First-principles data

Calculations on rhombohedral CaFHO (#160) (+1.6% biaxial strain in the (0001) plane, other dimensions held) with hybrid DFT (HSE06) yield a calculated E_gap of 6.53 eV.
With DFT (PBEsol), we obtain for cubic CoInZnZr (#216) a mean atomic volume of 15.8 Å³/atom.
Calculations on monoclinic ordered Cd0.75Zn0.25Se0.75Te0.25 (#6) with hybrid DFT (HSE06) yield a shortest bond length from Cd to its first coordination sphere of 2.660 Å and a maximum first-shell bond length around cadmium of 2.832 Å.
Calculations on monoclinic I2MoO2 (#15) (at 4 GPa) with HSEsol+SOC yield a DOS within ~0.2 eV of EF of 0.099 states/eV per atom.
With DFT (PBEsol), we obtain for tetragonal AsGeNi6 (#123) a formation energy from the elements of -0.28 eV/atom.
With TASK, we obtain for monoclinic Ga2STe2 (#9) a hole effective mass mh* harmonically averaged over directions of 0.522 m_0.
With DFT (LDA), we obtain for tetragonal CuGe2PdSc (#119) a formation energy from the elements of -0.58 eV/atom.
With DFT (r2SCAN), we obtain for monoclinic BNi2 (#12) a mean atomic volume of 8.7 Å³/atom. Experimentally, BNi2 (I4/mcm) has a volume of 8.82 Å³/atom (diffraction).